At the r2SCAN meta-GGA level, CaAu2Bi (space group Fm-3m, no. 225) shows a wavelength of the reflectance dip of 510 nm and a minimum reflectance of the dip of 55 %. According to r2SCAN meta-GGA, ordered K1.5Na0.5OsO4 (space group P-3m1, no. 164) has a mean K Bader volume of 19.4 Å3, a mean Na Bader volume of 8.0 Å3, a mean Os Bader volume of 14.0 Å3 and a mean O Bader volume of 17.5 Å3. According to r2SCAN meta-GGA, Au8Sn (space group Immm, no. 71) has a bulk modulus B of 137 GPa. At the HSE06 hybrid DFT level, Nb2SbO6 (space group C2/c, no. 15) shows a calculated energy gap for one spin direction of 4.01 eV. According to r2SCAN meta-GGA, HfAgAu2 (space group Fm-3m, no. 225) has an Im ε_inter at ħω = 0.5 eV of 123, an Im ε_inter at ħω = 0.75 eV of 49, an Im ε_inter at ħω = 1 eV of 25, an Im ε_inter at ħω = 1.25 eV of 16, an Im ε_inter at ħω = 1.5 eV of 12 and an Im ε_inter at ħω = 2 eV of 5.2. According to r2SCAN+rVV10, C9H20N4 (space group Cmc21) has an average volume per atom of 7.7 A^3/atom. In the lab, it shows a volume of 8.17 Å³/atom (200 K, diffraction). At the r2SCAN+rVV10 level, Y4RhTe2Se (space group P2/m, no. 10) shows an occupation n_5p per Te atom of 4.6, an occupied Te 5p band center relative to the Fermi level of -3.83 eV, an occupation n_4p per Se atom of 4.6 and an occupied Se 4p band center relative to the Fermi level of -4.81 eV. At the r2SCAN meta-GGA level, terbium tetraboride (space group P4/mbm, no. 127) shows a bulk modulus B of 186 GPa. Measurements on it find a bulk modulus of 176.1 GPa (powder, 295 K, diamond-cell XRD to 10 GPa). According to r2SCAN meta-GGA, Pd2CuAgAu4 (space group P4/mmm) has a ρ × λ (worst axis) of 11.6 ×10⁻¹⁶ Ω m². According to r2SCAN+rVV10, Zn(C2NF3)2(AsF6)2 (space group P21/c, no. 14) has an average volume per atom of 13.1 A^3/atom. According to r2SCAN meta-GGA, CoNi3Si8 (space group Pm-3m, no. 221) has an elastic modulus c11 of 247 GPa, an elastic modulus c12 of 142 GPa and an elastic modulus c44 of 119 GPa. At the r2SCAN+rVV10 shifted to the HSE06 gap level, C14H12BrNO (space group P-1) shows a long-wavelength refractive index of 1.85, an ε_inf of 3.43, a 589 nm refractive index of 1.92, a long-wavelength refractive-index anisotropy of 0.492, a birefringence (λ = 589 nm) of 0.570 and an Abbe's number of 13. According to r2SCAN meta-GGA, Y5PdIn2 (space group Pbam, no. 55) has an EFG tensor eigenvalue Vzz for Pd of -9.49 ×10²¹ V/m², an electric field gradient asymmetry η at the palladium nucleus of 0.49, an absolute value of the nuclear quadrupole coupling constant of palladium of 152 MHz, a highest nuclear quadrupole resonance frequency of palladium of 43.6 MHz, an EFG tensor eigenvalue Vzz for In of 10.8 ×10²¹ V/m² and an electric field gradient asymmetry η at the indium nucleus of 0.16. According to r2SCAN meta-GGA, Ra2YIrO6 (space group Fm-3m) has a small-sphere absorption in water over the 400–700 nm range of 10 μm²/μm³ and a small-sphere absorption in water over the 700–1350 nm range of 0.71 μm²/μm³. At the r2SCAN meta-GGA level, Sr5SiO4Br6 (space group C2/c) shows a nearest-neighbour Si–O distance of 1.63 Å, a nearest-neighbour Sr–O distance of 2.48 Å and a nearest-neighbour Sr–Br distance of 3.02 Å. According to r2SCAN meta-GGA, HfV4Mn5 (space group P4/mmm) has a bare Drude plasma energy of 3.98 eV, an unscreened plasma energy (minimum over polarisation directions) of 2.22 eV, a lowest bulk plasmon energy of 15.56 eV, an absorptance averaged over the solar spectrum in the opaque limit of 45 %, a visible light transmittance of a 10 nm film of 26 % and a spectral width of the hyperbolic regime of 0.00 eV.